Crystal  Space group  Case  Method  Remark  Result  experiment
δ-MoN  P63mc  V substituting for Mo (site 2 of 2), 1 in 16  r²SCAN  -  substitutional energy -1.3 eV  -
Ta2O5  Cmmm  N(O) (site 2 of 3), doped with 2% nitrogen  PBE  -  net magnetic moment of the simulation cell (spin only) 1 Bohr magnetons; maximum local spin moment 0.509 Bohr magnetons  -
NiIrSi2  Pmn2_1  (100) surface, thickness t = 3.4 Å  PBEsol  -  calculated E_g 0.0 eV  -
Ba2H3NO6  P-62m  neutral V(H), 24-atom supercell, referenced to the pure elements  PBEsol  -  formation energy 3.1 eV  -
SiSSe  P3m1  Sb substituting for Si, 1 in 9  PBE+D3(BJ)  doubtful  net magnetic moment of the simulation cell (spin only) 0.427 Bohr magnetons; maximum local spin moment 0.048 Bohr magnetons  -
ordered Ga0.5Al0.5P  P3m1  neutral Ga(i), 36-atom supercell, referenced to the pure elements  PET-OMat-S+D3(BJ) (machine-learned potential)  -  formation energy 2.1 eV  -
Ga2AlN3  Immm  -  PET-OMat-S (machine-learned potential)  -  volume per atom 9 Å³/atom  -
ordered Sc0.5Al0.5BN2  Pm  -  PBEsol  -  orientationally averaged electronic relative permittivity ε_r,∞ 6.406  -
La2Mg17  R-3m  -  rev-vdW-DF2  -  DOS near E_F (about ±0.4 eV) 0.396 states/eV per atom  -
PdAg2  C2/m  (100) surface, thickness t = 4.2 Å  PBE  -  calculated E_g 0.0 eV  -
ZnSnN2  R3m  (11-20) surface, 3.4 Å film  LDA  -  VBM depth below vacuum 5.8 eV  -
NiPd  R-3m  (11-20) surface, thickness t = 5.3 Å  PBE  -  surface energy γ 1.9 J m-2  -
ordered Zr0.5Ti0.5N  P4/mmm  (110) surface, thickness t = 6.6 Å  PBE  doubtful: it includes the strain energy of another functional's geometry  surface energy γ 1.2 J m-2  -
CoAuSi2  Pmn2_1  (100) surface, thickness t = 3.5 Å  r²SCAN+rVV10  -  WF 4.9 eV  -
Pb3Sn2SSe4  R3m  (11-20) surface, thickness t = 6.4 Å  HSE06  -  calculated lowest direct band-gap energy E_dir 1.069 eV  -
NiCoSi4  R-3m  (11-20) surface, thickness t = 7.6 Å  PBE  -  mean nearest-neighbor separation 2.321 Å; film thickness (nucleus to nucleus) 5.834 Å; min. internuclear distance 2.293 Å  -
3R-WSe2  -  -  PBE+D3(BJ)  -  volume per atom 20 Å³/atom  WSe2 (P63/mmc): volume 20.15 Å³/atom (diffraction)
IrRhAl2  P4/mmm  (110) surface, thickness t = 4.2 Å  r²SCAN  -  WF 5.0 eV  -
Ga2NAs  P3m1  (11-20) surface, thickness t = 3.6 Å  PBEsol+D3(BJ)  -  calculated E_g 2.0 eV  -
rock-salt ScN  Fm-3m  -  r²SCAN  -  longitudinal sound velocity v_l (polycrystalline) 10.10 km s⁻¹; v_t (polycrystal) 6.263 km s⁻¹; Debye temperature from elastic wave velocities 911.5 K  Debye temperature 721 K
GeSSe  P3m1  freestanding sheet, 1 monolayer  HSE06  -  calculated E_g 0.8 eV  -
BaSrNF  R3m  (11-20) surface, 7.7 Å film  PBEsol  -  surface energy γ 0.7 J m-2  -
ordered TiSn0.5Ge0.5O4  Immm  -  rigid-ion Morse (force field)  -  Debye temperature from elastic wave velocities 740.2 K  -
GeSnO4  Cmmm  Bi substituting for Ge, 1 in 4  LDA  -  calculated maximum bandgap in the neighbourhood of the Fermi energy 0.574 eV; calculated energy separation between the highest filled and lowest empty states 0.000 eV  -
Cs2NaBr3  P-3m1  (11-20) surface, thickness t = 9.5 Å  PBEsol  -  electron affinity (EA) 1.7 eV  -
TaNb5N6  R32  -  revPBE  doubtful: it includes the strain energy of another functional's geometry  heat of formation -1.0 eV/atom  -
ordered W0.5Mo0.5Si2  Cmme  -  PET-OMAD-S (machine-learned potential)  -  bulk elastic modulus 209 GPa  -
Sn3CGe2  P3m1  -  r²SCAN  -  volume per atom 24 Å³/atom  -
rhombohedral Sb2Se3  R-3m  -  r²SCAN+D4  -  volume per atom 27 Å³/atom  Sb2Se3 (Pnma): volume 27.09 Å³/atom (diffraction)
TiSi  P6_3/mmc  (10-10) surface, thickness t = 8.9 Å  r²SCAN  -  DOS near E_F (about ±0.2 eV) 0.511 states/eV per atom  -
B20 RhSi  P213  As substituting for Si, 1 in 16  r²SCAN  doubtful: it includes the strain energy of another functional's geometry  substitutional energy 1.4 eV  -
Li3Sb  Fm-3m  (110) surface, thickness t = 18.5 Å  PBE  -  mean nearest-neighbor separation 2.762 Å; film thickness (nucleus to nucleus) 16.48 Å; min. internuclear distance 2.677 Å  -